Calculated properties

[DFT-PBE] orthorhombic W2Pb6O10Br3Cl (space group No. 38), -1% strain applied along the [001] axis: mean atomic volume = 20 A^3/atom
[MACE-MPA-0 (machine-learned potential)] Ca2CuO3 (space group Immm): mean atomic volume = 13 A^3/atom [measured: volume = 12.56 Å³/atom (diffraction)]
[SevenNet-l3i5 (machine-learned potential)] tetragonal Al2NiRu (space group No. 99): mean atomic volume = 13 A^3/atom
[DFT-PBE] tetragonal SnHf2Sr3O9 (space group No. 123), under 7.5 GPa: mean atomic volume = 13 A^3/atom